We ran rSCAN on TiSiC2 (space group P-4m2, #115) (-2% biaxial strain in the (110) plane) and found that its volume per atom is 12 Å³ per atom.
We ran PBEsol on delafossite CuGaO2 (space group R-3m) (remark: without LO-TO splitting) and found that its top zone-centre optical mode is 705 1/cm. Experimentally, CuGaO2 (R-3m) has a highest zone-centre phonon of 729 cm⁻¹ (rhombohedral delafossite, Raman spectroscopy).
When RbNa3Br4 (space group Pm-3m) is calculated with PET-OMAD-S (machine-learned potential), the compression modulus is 19 GPa.
We ran PBEsol on Mg4Ag3Au (space group Im-3m, #229) and found that its compression modulus is 78 GPa.